Computed values

ErRuSn [Imm2] by DFT (PBE) -> V/N 20.8 A^3/atom
Li3BN2 [P4_2/mnm] by hybrid DFT (HSE06) -> V/N 9.2 A^3/atom [experiment: volume = 9.45 Å³/atom (diffraction)]
BiO2 [C2/c] by an optimally tuned hybrid (PBE-based, with a spin-orbit correction) -> excess of the minimum direct energy gap over Eg as predicted by the optimally tuned hybrid 0.08 eV
Cs2CaSn4 [Cmcm], no spin by DFT (r2SCAN) -> V/N 47.3 A^3/atom
KTh2AsSe3 [Cc] by hybrid DFT (HSE06) -> calculated energy band gap 1.69 eV
rock-salt UN, non-spin-polarized by DFT (r2SCAN) -> V/N 14.2 A^3/atom [experiment: UN (Fm-3m): volume = 14.56 Å³/atom (diffraction)]
Cr3F7 [P2_1/m] by r2SCAN+U -> calculated energy band gap 1.93 eV
K3InP2 [Ibam] by HSEsol -> V/N 30.7 A^3/atom